DFT results

Task: estimate the PET-OMat-S (machine-learned potential) result for Nb<sub>2</sub>TiZn<sub>6</sub> in No. 191.
Answer: formation energy -0.09 eV per atom

Task: estimate the MGGAC result for a (11-20)-oriented InSbTe<sub>2</sub> surface in No. 160 (4.3 Å film).
Answer: electron affinity 3.78 eV

Q: What does r2SCAN give for a (100)-oriented CdGeK<sub>2</sub>Se<sub>4</sub> surface in No. 82 (11.3 Å film)?
A: The ionization energy is 5.63 eV.

Q: What does LDA give for the (100) surface of KSnH in Ama2 (9.3 Å film) (remark: doubtful: it includes the strain energy of another functional's geometry)?
A: The surface energy is 0.48 J/m².

Q: What does r2SCAN give for BaPt2In in P63/mmc?
A: The formation energy is -0.78 eV per atom.

Q: What does r2SCAN give for a (010)-oriented CaGa<sub>2</sub>Ru surface in No. 62 (10.2 Å film)?
A: The density of states within about 0.2 eV of the Fermi level is 0.487 states/eV per atom.

Task: estimate the r²SCAN+rVV10 result for substitutional nickel on the lithium site (3-fold site) in anticotunnite Li<sub>2</sub>O (1 in 32).
Answer: substitution energy 3.64 eV

Q: What does PBEsol give for Mo<sub>2</sub>Pt<sub>5</sub>Rh<sub>2</sub> in No. 12 (remark: without LO-TO splitting)?
A: The highest zone-center phonon is 204 cm⁻¹.

Task: estimate the r²SCAN+rVV10 result for a neutral cobalt-on-zinc antisite in CoMnRhZn in No. 216 (32-atom cell, from the pure elements).
Answer: formation energy 0.17 eV

Q: What does r2SCAN give for substitutional tungsten on the chromium site in Cr<sub>2</sub>Mn<sub>3</sub>V in No. 123 (1 in 8)?
A: The substitution energy is 0.00 eV.

Task: estimate the HSE06 result for a (101)-oriented CuRu<sub>4</sub>Ti<sub>5</sub> surface in No. 83 (11.1 Å film) (remark: doubtful: it includes the strain energy of another functional's geometry).
Answer: surface energy 2.84 J/m²

Task: estimate the HSE06 result for substitutional rhenium on the vanadium site in CV<sub>2</sub> in No. 164 (1 in 18).
Answer: substitution energy 0.67 eV

Q: What does PET-OMat-S+D3(BJ) (machine-learned potential) give for Al3InBr12 in C2?
A: The formation energy is -1.32 eV per atom.

Task: estimate the AK13 result for Mg<sub>2</sub>O<sub>8</sub>Sn<sub>3</sub> in No. 12.
Answer: electron effective mass 0.45 electron masses

Q: What does PBEsol give for a (010)-oriented ordered AlP<sub>0.8</sub>As<sub>0.2</sub> surface in No. 8 (5.8 Å film)?
A: The surface energy is 1.01 J/m².

Q: What does N12 give for a (010)-oriented Ba<sub>5</sub>Bi<sub>2</sub>O<sub>2</sub> surface in No. 12 (5.5 Å film)?
A: The ionization energy is 1.76 eV.

Task: estimate the HSE06 result for substitutional phosphorus on the selenium site (site 1 of 2) in Ba<sub>2</sub>SSe<sub>3</sub>Si in No. 11 (4.17% P).
Answer: lattice constant a 6.952 Å, lattice constant b 7.053 Å, lattice constant c 9.130 Å, mean distance from the doped site to its nearest neighbour 2.232 Å and change in volume per atom -0.525 %

Q: What does vdW-DF3-opt1 give for Cs4CuAg3O4 in Fmm2?
A: The energy of mixing from CsAgO and CsCuO in the I4/mmm structure is -0.162 meV/atom.

Task: estimate the HSE06 result for substitutional bismuth on the silver site in Ag<sub>3</sub>Pt in No. 221 (1 in 24).
Answer: density of states within about 0.4 eV of the Fermi level 0.217 states/eV per atom

Task: estimate the HISS result for substitutional gold on the magnesium site in Ca<sub>3</sub>MgO<sub>4</sub> in No. 47 (1 in 4) (remark: doubtful).
Answer: computed widest gap near the Fermi level 2.677 eV

Task: estimate the PBEsol result for a (010)-oriented wolframite-type NbO<sub>4</sub>Sc surface in No. 13 (17.0 Å film).
Answer: computed band gap 3.61 eV
In the lab, bulk NbO4Sc (monoclinic wolframite-type, P2/c) shows a band gap of 4.8 eV (powder, UV-vis diffuse reflectance).

Q: What does EAM (force field) give for Ag<sub>3</sub>Pd<sub>5</sub> in No. 44?
A: The volume is 15.5 Å³ per atom.

Task: estimate the PBEsol result for a neutral Sc vacancy (site 1 of 4) in Sc4Al3N7 in Cm (42-atom cell, from the pure elements) (remark: doubtful).
Answer: formation energy 8.94 eV

Q: What does PBEsol give for a (001)-oriented NiPt<sub>2</sub> surface in No. 141 (11.4 Å film)?
A: The computed band gap is 0.00 eV.

Task: estimate the r²SCAN+rVV10 result for Se<sub>3</sub>Sn<sub>3</sub>Te in No. 11.
Answer: density of states within about 0.4 eV of the Fermi level 0.346 states/eV per atom

Q: What does HSE06 give for Al<sub>2</sub>Fe<sub>3</sub>Si in No. 194?
A: The density of states within about 0.4 eV of the Fermi level is 0.273 states/eV per atom, the spin polarisation near the Fermi level is -9.58 % and the largest spin moment on one atom is 2.352 μB.

Q: What does r²SCAN+rVV10 give for a (101)-oriented La<sub>2</sub>Ni<sub>2</sub>O<sub>5</sub> surface in No. 84 (8.3 Å film)?
A: The computed smallest direct gap is 0.730 eV.

Q: What does HSE12 give for the (010) surface of Cu2TeSe3 in Cc (5.7 Å film) (remark: doubtful: it includes the strain energy of another functional's geometry)?
A: The surface energy is 0.15 J/m².

Task: estimate the r2SCAN result for Ta substituting for La in MgLa2GeO6 in R-3 (1 in 6).
Answer: computed widest gap near the Fermi level 2.495 eV and computed gap between filled and empty levels 2.495 eV

Q: What does HSE06 give for CoNi<sub>3</sub>Sn<sub>2</sub>Y<sub>4</sub> in No. 8 (remark: doubtful: it includes the strain energy of another functional's geometry)?
A: The formation energy is -0.50 eV per atom.

Q: What does HSE06 give for substitutional mercury on the zinc site (site 2 of 2) in BaPdZn<sub>2</sub> in No. 160 (1 in 16)?
A: The substitution energy is -0.12 eV.

Q: What does PBEsol give for a (101)-oriented MgPd<sub>3</sub>Sc<sub>2</sub> surface in No. 123 (9.3 Å film)?
A: The surface energy is 1.72 J/m².